Crystal  Space group  System  Method  Remark  Result  measured
GaN  -  -  LDA  -  elastic tensor component C<sub>33</sub> 402.5 GPa; elastic tensor component C<sub>44</sub> 94.63 GPa; Poisson's ratio (Voigt–Reuss–Hill average) 0.264; calculated Vickers hardness (empirical relation) 16.82 GPa; longitudinal wave speed c<sub>L</sub> in a polycrystal 7.488 km/s; transverse acoustic velocity v<sub>T</sub> in polycrystalline form 4.241 km/s  C33 = 379 GPa (wurtzite), C44 = 105 GPa (wurtzite), Poisson's ratio = 0.18 (single crystal, 298 K), Knoop hardness = 10.8 GPa (wurtzite, 300 K), longitudinal speed of sound = 7.8 km/s (from the single-crystal elastic constants), transverse speed of sound = 4.444 km/s (single crystal, average of measured single-crystal elastic constants)
SnSi<sub>6</sub>C  Cm, no. 8  -  GFN1-xTB (tight binding)  without LO-TO splitting  highest Γ-point phonon frequency 620 cm^-1  -
K<sub>2</sub>Li<sub>3</sub>GaO<sub>4</sub>  P2<sub>1</sub>/c, no. 14  +1.6% biaxial strain parallel to (001), zero out-of-plane strain  PBE  -  E<sub>strain</sub> 1.949 meV/atom; ⟨σ<sub>∥</sub>⟩ (tension positive) 1.780 GPa  -
Ga₄S₂SeTe  -  sheet, biaxial strain ε∥ = +4%  r²SCAN+D3(BJ)  doubtful  m<sub>h</sub>* (harmonic average over directions) 1.576 m_0  -
wurtzite CdSe  P63mc  +0.75% biaxial strain in the (0001) plane  vdW-DF-C09  -  E<sub>strain</sub> 0.765 meV/atom; ⟨σ<sub>∥</sub>⟩ (tension positive) 0.572 GPa  -
SnPtSe<sub>4</sub>  P3m1, no. 156  -  PBE+D3(BJ)  -  average DOS within approximately ±0.2 eV of the Fermi level 0.178 states/eV per atom  -
Zr2GeSiO8  Imm2  -  revTPSS  -  m<sub>h</sub>* (harmonic average over directions) 1.728 m_0  -
A15 Mo<sub>3</sub>Ir  -  under biaxial strain of -0.75% in the (110) plane  PET-OMat-S (machine-learned potential)  -  E<sub>strain</sub> 1.823 meV/atom; ⟨σ<sub>∥</sub>⟩ (tension positive) -2.548 GPa  -
Ga<sub>3</sub>AlN<sub>4</sub>  P3m1, no. 156  +1% axial strain in the [0001] direction  PET-OMat-S (machine-learned potential)  -  E<sub>strain</sub> 1.139 meV/atom; applied uniaxial stress (σ > 0 for tension) 3.273 GPa  -
Ga<sub>7</sub>AlSb<sub>8</sub>  Pmm2, no. 25  -2.4% biaxial strain parallel to (001), zero out-of-plane strain  LDA  -  E<sub>strain</sub> 13.73 meV/atom; ⟨σ<sub>∥</sub>⟩ (tension positive) -3.482 GPa  -
ZrTaAlC  P-3m1, no. 164  -  r2SCAN  doubtful: it includes the strain energy of another functional's geometry  formation energy per atom -0.7 eV per atom  -
NiAs-type TiSe  -  -  r2SCAN  -  volume per atom 17 A^3/atom  volume = 17.06 Å³/atom (diffraction)
t-Te  -  under biaxial strain of +1% in the (0001) plane  r²SCAN+D4  -  calculated E<sub>gap</sub> 0.4 eV  unstrained Te (P3121): band gap = 0.33 eV (0 K)
Sc2Al3B3N8  Pm  -  mBJ  -  calculated lowest direct band-gap energy E<sub>dir</sub> 3.149 eV  -
GeSiC<sub>2</sub>  P-3m1, no. 164  -  rev-vdW-DF2  -  formation energy per atom 0.5 eV per atom  -
θ-Ni<sub>2</sub>Si  P6<sub>3</sub>/mmc, no. 194  -  PW91  -  average DOS within approximately ±0.2 eV of the Fermi level 0.579 states/eV per atom  -
CoNi<sub>3</sub>Si<sub>8</sub>  Pmmm, no. 47  under biaxial strain of -2% in the (001) plane  PBE  -  wavenumber of the lowest-lying optical phonon at the Brillouin zone centre (negative if imaginary) 125.8 cm^-1  -
CdMgSSe  P3m1, no. 156  -  PBEsol  -  calculated E<sub>gap</sub> 1.6 eV  -
HgCd2Te3  P3m1  -  PBE+D3  -  volume per atom 35 A^3/atom  -
Hf<sub>2</sub>TiGeO<sub>8</sub>  P2/m, no. 10  in the Hf<sub>2</sub>SnGeO<sub>8</sub> lattice  PBEsol  without LO-TO splitting  highest Γ-point phonon frequency 749 cm^-1  -
Pb<sub>2</sub>CuHgO<sub>4</sub>  P4/mmm, no. 123  -  r2SCAN  doubtful: it includes the strain energy of another functional's geometry  formation energy per atom -0.8 eV per atom  -
monoclinic CoAs<sub>2</sub>  -  -  PBEsol  -  shortest interatomic distance involving Co 2.293 Å  -
SrH<sub>2</sub>  Pnma, no. 62  in the CaH<sub>2</sub> lattice  PBEsol  -  average nearest-neighbor distance ⟨d<sub>NN</sub>⟩ 2.284 Å; mean distance d<sub>avg</sub> of the 9 nearest atoms from the Sr site 2.376 Å  -
InGaAl₂O₆ (indium gallium aluminum oxide)  Cm  -  PBEsol  without LO-TO splitting  highest Γ-point phonon frequency 788 cm^-1  -
CdTe  -  -  PBE  without LO-TO splitting  highest Γ-point phonon frequency 132 cm^-1  highest zone-centre phonon = 141 cm⁻¹ (Raman scattering)
TiCoZn<sub>2</sub>  P4/mmm, no. 123  -  SevenNet-0 (machine-learned potential)  -  volume per atom 13 A^3/atom  -
HfTaB<sub>2</sub>  P4/mmm, no. 123  -  PBEsol  -  calculated E<sub>gap</sub> 0.0 eV  -
InGaSeTe  R3m, no. 160  -  rev-vdW-DF2  -  volume per atom 30 A^3/atom  -
MoRe<sub>3</sub>S<sub>4</sub>Te<sub>4</sub>  R3m, no. 160  under biaxial strain of -1.5% in the (0001) plane  PBE  -  lattice constant a 7.063 Å; length of lattice vector c 18.12 Å; ρ 8.227 g cm⁻³; average nearest-neighbor distance ⟨d<sub>NN</sub>⟩ 2.499 Å; shortest S–neighbor distance in the first coordination shell 2.345 Å; maximum distance from S to its first-shell neighbors 2.350 Å  -
magnesite (MgCO<sub>3</sub>)  R-3c, no. 167  +3.6% strain along [11-20], no Poisson relaxation  PBE+D3  -  E<sub>strain</sub> 8.321 meV/atom; applied uniaxial stress (σ > 0 for tension) 7.271 GPa  -
MgCd<sub>2</sub>STe<sub>2</sub>  Imm2, no. 44  under biaxial strain of +3% in the (100) plane  PBE  -  maximum distance from Mg to its first-shell neighbors 2.847 Å; lattice strain perpendicular to the (100) planes -2.358 %  -
PbF<sub>2</sub>  P2<sub>1</sub>2<sub>1</sub>2<sub>1</sub>, no. 19  in the SnF<sub>2</sub> lattice  HSE06@PBE  -  calculated lowest direct band-gap energy E<sub>dir</sub> 5.586 eV  unstrained PbF2 (cubic, Fm-3m): band gap = 5.0 eV